Benchmark for CaSb2 (P21/m)

Band gap: lab: 0 eV (a metal, no gap) | calculated: GGA-PBE 0.00 eV; r2SCAN+rVV10 0.00 eV; HSE 0.00 eV; r²SCAN 0.00 eV; AM05 0.00 eV; r2SCAN-L 0.00 eV; PBE+D3(BJ) 0.00 eV; LDA 0.00 eV; vdW-DF-cx 0.00 eV; GGA-PBEsol 0.00 eV; PBE+D3 0.00 eV; MS0 0.00 eV
Debye temperature: lab: 221.5 K (monoclinic CaSb2 type, ceramic, calorimetric, relaxation calorimetry); 231 K (single crystal, calorimetric, T³ term of the heat capacity); 231.3 K (monoclinic, single crystal, calorimetric, specific heat) | calculated: r2SCAN+rVV10 218 K